DFT results

| compound | space group | case | method | mean atomic volume [Å³ per atom] | lab value |
|---|---|---|---|---|---|
| SnSO$_{5}$ | Pnma | - | r2SCAN meta-GGA | 15 | - |
| TaNbN2 | Ama2 | -0.8% biaxial strain in the (100) plane | DFT (PBE) | 11 | - |
| Cs$_{2}$AuLuI$_{6}$ | P4/mmm | - | DFT (PBE) | 47 | - |
| LiAgGa$_{2}$ | P2/m | - | r2SCAN meta-GGA | 16 | - |
| In$_{2}$Al$_{8}$P$_{5}$Sb$_{5}$ | Cm | +1.5% [010] uniaxial strain | DFT (PBE) | 26 | - |
| cubic CaTiO3 | Pm-3m | - | r2SCAN meta-GGA | 11 | CaTiO3 (Pnma): volume 11.18 Å³/atom (diffraction) |
| TiO2(B) | C2/m | - | r2SCAN meta-GGA | 12 | TiO2 (P42/mnm): volume 10.39 Å³/atom (diffraction) |
| AlB$_{3}$N$_{2}$P$_{2}$ | R3m | - | GFN1-xTB (tight binding) | 10 | - |